1. Ag-Au compound AgAu [#59]: r2SCAN ħω_p (intraband, unscreened) 8.47 eV, lowest of the three principal unscreened plasma energies 7.78 eV, interband transition threshold 1.41 eV, plasmonic figure of merit −ε′/ε″ at 633 nm 3.7, αs (opaque sample) 18 %, daylight transmittance of a 10 nm film 56 %; vs measured: Au0.5Ag0.5 (alloy, Fm-3m): plasma energy 9.02 eV (film, Drude term of a Drude plus two-critical-point model)